formula & space group & case & functional & remark & result & lab value \\
\hline
CO2 & No. 60 & pressure: 2 GPa & DFT (LDA) & - & min. optical phonon freq. at Γ (imag. as negative) -55.62 cm-1 & - \\
SrCaS2O8 & No. 148 & - & WC & - & hole effective mass mh* harmonically averaged over directions 2.801 m0 & - \\
MnPd & No. 123 & (001) biaxial strain, ε = +1% & DFT-PBEsol & not the ground state; doubtful & unit cell dimension c 3.347 angstrom & unstrained MnPd (P4/mmm): a = 2.877, c = 3.585 Å (diffraction) \\
RuPtNi3Al5 & No. 99 & - & DFT-PBEsol & - & DOS within ~0.2 eV of EF 0.410 states/eV per atom & - \\
Nb2Co3NiSi6 & R3m & - & MACE-MPA-0 (machine-learned potential) & - & formation energy -0.36 eV/atom & - \\
Cd3BeSSe3 & P3m1 & - & DFT-PBEsol & - & volume 24.6 Å3/atom & - \\
Nb4Mo8IrRh3 & Cm & +3% biaxial strain in the (001) plane & optB88-vdW & - & DOS within ~0.4 eV of EF 1.139 states/eV per atom & - \\
IrCu4Al5 & No. 123 & - & DFT-HSE06 & without LO-TO splitting & maximum zone-center phonon frequency (no LO-TO splitting) 391 cm-1 & - \\
EuPo & No. 225 & - & DFT-r2SCAN & without LO-TO splitting & maximum zone-center phonon frequency (no LO-TO splitting) 94 cm-1 & - \\
MnFe2Pd2Ni7 & No. 25 & - & DFT-r2SCAN & doubtful: it includes the strain energy of another functional's geometry & formation energy -0.14 eV/atom & - \\
V2PtPdGa2 & No. 187 & - & DFT-PBEsol & not the ground state; doubtful & min. optical phonon freq. at Γ (imag. as negative) 54.32 cm-1 & - \\
CuNiSnSe4 & No. 74 & - & PBEsol+DMFT & - & highest long-lived on-site d-electron moment in the paramagnetic (PM) phase 0.303 μB; largest instantaneous d-shell moment m_inst 1.121 μB; mass enhancement m*/m 1.383 & - \\
C4HN5 & P21/c & at 2 GPa & r2SCAN+D3(BJ) & - & maximum first-shell C–neighbour separation r_max 1.411 angstrom; relative volume variation -9.754 % & - \\
Al3NiRu & No. 156 & - & DFT-HSE06 & - & second-order elastic constant C33 294.4 GPa; second-order elastic constant C44 60.33 GPa; polycrystalline Poisson's ratio ν (Hill average) 0.309; longitudinal sound velocity vl (polycrystalline) 6.513 km/s; aggregate shear-wave velocity VS 3.427 km/s; Debye temperature from elastic wave velocities 468.1 K & - \\
SrCoZnGa2 & No. 123 & - & DFT-r2SCAN & - & volume 19.6 Å3/atom & - \\
Mn2Au5Si & No. 55 & - & DFT-PBEsol & - & volume 16.0 Å3/atom & - \\
Sr2FeIr4Ge3 & P-4m2 & +1.5% uniaxial strain along [110], other dimensions held & DFT-r2SCAN & - & total magnetic moment per atom 0.37 μB per atom & - \\
Zr3PtNiAgAl3 & P-6 & - & DFT-HSE06 & - & calculated energy band gap 0.00 eV & - \\
Li2NbVS4 & No. 187 & at the lattice parameters of Li2NbVSe4 & PET-OMat-S (machine-learned potential) & - & bulk modulus K 21 GPa & - \\
WCo4NiSi9 & R3m & -2.4% uniaxial strain along [1-100] & r2SCAN+rVV10 & - & DOS within ~0.4 eV of EF 0.314 states/eV per atom & - \\
IrMn2Al3 & P4/mmm & - & optPBE-vdW & - & formation energy -0.47 eV/atom & - \\
Ti4Ir2Si3Ge & No. 38 & - & MACE-MPA-0 (machine-learned potential) & without LO-TO splitting & maximum zone-center phonon frequency (no LO-TO splitting) 397 cm-1 & - \\
Ta5Ag & No. 12 & - & r2SCAN+SOC & - & DOS within ~0.2 eV of EF 0.806 states/eV per atom & - \\
YSc2In2N5 & No. 160 & +1.5% uniaxial deformation along [0001] & DFT-PBEsol & - & volume 12.5 Å3/atom & - \\
URhIn & P-62m & +1% biaxial strain in the (0001) plane & DFT-PBEsol & - & lattice constant a 7.191 angstrom; unit cell dimension c 4.051 angstrom; theoretical density 12.52 g/cm3; mean nearest-neighbor separation 2.799 angstrom; shortest U–neighbor distance in the first coordination shell 2.961 angstrom; maximum first-shell U–neighbour separation r_max 3.306 angstrom & - \\
Cd2Zn2STe3 & R3m & on the lattice of Mg2Zn2STe3 & DFT-HSE06 & - & bulk modulus K 52 GPa & - \\
Ge4S2SeTe & No. 160 & - & PET-OMat-S (machine-learned potential) & - & volume 23.6 Å3/atom & - \\
UNi2In & No. 225 & - & HISS & - & DOS within ~0.2 eV of EF 0.749 states/eV per atom; ⟨vF⟩ 3.866 10⁵ m/s & - \\
Mn2CoSn & No. 216 & - & OFR2 & - & volume 13.9 Å3/atom & - \\
Ba4CoCuSi6 & Fmm2 & - & DFT-r2SCAN & doubtful: the result may have an error that comes from the set-up or the analysis & min. optical phonon freq. at Γ (imag. as negative) -165.7 cm-1 & - \\
C6H9N3S2 & No. 4 & (001) biaxial strain, ε = -1.2% & r2SCAN+D3(BJ)-ATM & - & volume 11.5 Å3/atom & - \\
NiAg4Al5 & P3m1 & - & PET-OMat-S (machine-learned potential) & - & formation energy -0.11 eV/atom & - \\